1. Cu₂MgS₄Si (I4̄2m), +2.25% biaxial strain parallel to (001), zero out-of-plane strain: ωB97X calculated energy band gap 7.51 eV [experiment: unstrained Cu2MgS4Si (Pmn21): band gap = 3.2 eV (powder, UV/Vis/NIR diffuse reflectance)]
2. CoNi3Ag2 (P2/m), on the lattice of CoNi3Cu2: MS-B86bl calculated energy band gap 0.00 eV
3. Sr3Ga2As4 (C2/m): PBEsol calculated energy band gap 0.00 eV
4. IrAsTe (Pmn21), +1% biaxial strain in the (100) plane: r2SCAN (remark: doubtful: the gap is so narrow that the bands may be crossed or inverted) calculated energy band gap 0.09 eV
5. CdF₆MgRb₂ (Fm3̄m), +1.5% equibiaxial strain in (001): HLE17 calculated energy band gap 6.72 eV
6. RuIr (P-6m2): HISS calculated energy band gap 0.00 eV
7. BeCu₂F₈Mg (P1̄): HISS calculated energy band gap 6.08 eV
8. BaBrClH (Pm), +1% equibiaxial strain in (001): HSE06 calculated energy band gap 6.24 eV